{"formula": "FeNi₂B₃", "sg": "C2/m", "case": "under +2.25% shear between [100] and [010]", "xc": "GGA-PBE", "DOS within ~0.4 eV of EF [states/eV per atom]": 0.450, "electron spin polarization in an energy window around EF [%]": -16.87, "largest atomic spin magnetic moment [Bohr magnetons]": 0.745, "ΔE vs. the undeformed cell [meV atom⁻¹]": 1.901, "τ_shear [GPa]": 3.373}
{"formula": "Ge₃Si", "sg": "Cm", "case": "under +4.5% shear between [001] and [010]", "xc": "GGA-PBE", "calculated VBM–CBM gap [eV]": 0.00}
{"formula": "ZrMoPd₆", "sg": "Pmm2", "xc": "GGA-PBEsol", "calculated VBM–CBM gap [eV]": 0.00}
{"formula": "KLiH2Te2", "sg": "Pm", "xc": "MS2", "me* [m₀]": 0.70}
{"formula": "WMoS₄", "case": "sheet, -1.5% uniaxial strain along the shortest lattice vector", "xc": "Stillinger-Weber (force field)", "ΔE vs. the undeformed cell [meV atom⁻¹]": 2.222, "in-plane uniaxial stress (+ tensile, − compressive) [N/m]": -1.698}
{"formula": "MgCo2O4", "sg": "Pmmn", "xc": "r²SCAN", "unit cell dimension a [Å]": 5.551, "b-axis lattice constant [Å]": 9.930, "cell parameter along the c axis [Å]": 4.812, "crystal density [g cm⁻³]": 5.163, "mean NN distance [Å]": 1.909, "shortest Mg–X distance (X in the first shell) [Å]": 2.033}
{"formula": "Ga₃Al₂Sb₅", "sg": "R3m", "case": "external pressure of 6 GPa", "xc": "GGA-PBE", "V/N [Å³/atom]": 27.2}
{"formula": "Ag2PdO2", "sg": "Immm", "experiment": "volume = 13.56 Å³/atom (diffraction)", "xc": "GGA-PBEsol", "V/N [Å³/atom]": 13.3}
{"formula": "Y₂Al₃BN₆", "sg": "P3m1", "case": "at the lattice parameters of Sc₂Al₃BN₆", "xc": "GGA-PBE", "hole conductivity effective mass (directional harmonic mean) [m₀]": 0.791}
{"formula": "RuTiS₄", "sg": "Cmmm", "case": "external pressure of 10 GPa", "xc": "GGA-PBE", "calculated VBM–CBM gap [eV]": 0.00}
{"formula": "Ga₂InP₂As", "sg": "Imm2", "xc": "HSE03", "calculated VBM–CBM gap [eV]": 1.44}
{"formula": "InGaN₂", "sg": "Pmn2₁", "case": "+2% biaxial (001) strain at constant perpendicular cell length", "xc": "GFN1-xTB (tight binding)", "ΔE vs. the undeformed cell [meV atom⁻¹]": 7.466, "mean biaxial stress (tension positive) [GPa]": 3.816}
{"formula": "Pb₃Zr₂Te₇", "sg": "I4/mmm", "xc": "r²SCAN", "remark": "doubtful: it includes the strain energy of another functional's geometry", "formation energy [eV atom⁻¹]": -0.41}
{"formula": "WTaGeSi₃", "sg": "P4mm", "xc": "SCAN", "remark": "doubtful: it includes the strain energy of another functional's geometry", "formation energy [eV atom⁻¹]": -0.23}
{"formula": "B2 LaAg", "xc": "PBEsol+U", "remark": "without LO-TO splitting", "maximum zone-center phonon frequency (no LO-TO splitting) [cm^-1]": 104}
{"formula": "CuBiS₂", "sg": "P3m1", "experiment": "CuBiS2 (Pnma): band gap = 1.65 eV (approximate value)", "xc": "DFT-LDA", "calculated VBM–CBM gap [eV]": 0.00}
{"formula": "In2PAs", "sg": "C2", "xc": "GFN1-xTB (tight binding)", "lowest ω_opt(Γ) (< 0 if imaginary) [cm^-1]": 30.71}
{"formula": "W₂Mo₂S₅Te₃", "sg": "Cm", "case": "ε_biax = +1.5% in the (010) plane", "xc": "DFT-LDA", "calculated VBM–CBM gap [eV]": 0.94}
{"formula": "HfTiSe₄", "sg": "Pc", "xc": "GGA-PBEsol", "remark": "doubtful: the gap is so narrow that the bands may be inverted", "hole conductivity effective mass (directional harmonic mean) [m₀]": 0.343}
{"formula": "Mg₂SnBr₆", "case": "sheet, isotropic in-plane strain of -0.8%", "xc": "HSE03", "ionization potential (IP) [eV]": 6.61}
{"formula": "ZrI₄", "sg": "P4̄3m", "case": "+2% biaxial (001) strain at constant perpendicular cell length", "xc": "DFT-LDA", "remark": "doubtful", "hole conductivity effective mass (directional harmonic mean) [m₀]": 1.057}
{"formula": "Heusler Ru₂FeSn", "xc": "PET-OMat-S (machine-learned potential)", "longitudinal acoustic velocity (polycrystalline average) [km/s]": 5.479, "transverse wave speed cT in a polycrystalline solid [km/s]": 2.846, "Debye temperature from elastic constants [K]": 383.6}
{"formula": "MgZnO₂", "sg": "R3̄m", "case": "ε_biax = +0.75% in the (0001) plane", "xc": "PET-OMat-S (machine-learned potential)", "remark": "without LO-TO splitting", "maximum zone-center phonon frequency (no LO-TO splitting) [cm^-1]": 511}
{"formula": "Co₆TaGeSi", "sg": "P6̄", "xc": "GGA-PBEsol", "remark": "doubtful", "magnetic moment per atom [μ_B/atom]": 0.40}
{"formula": "Cd₄STe₃", "sg": "Pmm2", "xc": "PBEsol+D3", "hole conductivity effective mass (directional harmonic mean) [m₀]": 0.166, "arithmetic mean of the Voigt and Reuss shear moduli [GPa]": 12.24, "aggregate Young's modulus Y (VRH) [GPa]": 33.94, "Poisson's ratio (Voigt–Reuss–Hill average)": 0.386, "longitudinal acoustic velocity (polycrystalline average) [km/s]": 3.366}
{"formula": "Cu₈O₃S", "sg": "P4̄2m", "xc": "MACE-MPA-0 (machine-learned potential)", "V/N [Å³/atom]": 14.6}
{"formula": "MoGeC₂", "sg": "P3m1", "xc": "GGA-PBEsol", "formation energy [eV atom⁻¹]": 0.52}
{"formula": "K2AgSbBr6", "sg": "Fm-3m", "case": "at 1 GPa", "xc": "DFT-LDA", "calculated lowest direct bandgap [eV]": 1.798}
{"formula": "SnZrS₂Se₂", "sg": "P3m1", "xc": "PBE+D3(BJ)", "crystal density [g cm⁻³]": 5.221, "mean NN distance [Å]": 2.645, "unit cell dimension a [Å]": 3.637, "cell parameter along the c axis [Å]": 11.99, "average Zr-site bond length (6 nearest neighbors) [Å]": 2.645}
{"formula": "GeZrO₄", "sg": "R3̄m", "case": "at the lattice parameters of HfZrO₄", "xc": "GGA-PBEsol", "hole conductivity effective mass (directional harmonic mean) [m₀]": 1.000}
{"formula": "CdS", "sg": "P6₃mc", "case": "ε_biax = +1% in the (101̄0) plane", "xc": "PET-MAD-S 1.6+D3(BJ) (machine-learned potential)", "ΔE vs. the undeformed cell [meV atom⁻¹]": 1.138, "mean biaxial stress (tension positive) [GPa]": 0.713}
{"formula": "Al₃NAs₂", "sg": "I4̄m2", "xc": "PBE+D3(BJ)", "B0 [GPa]": 93}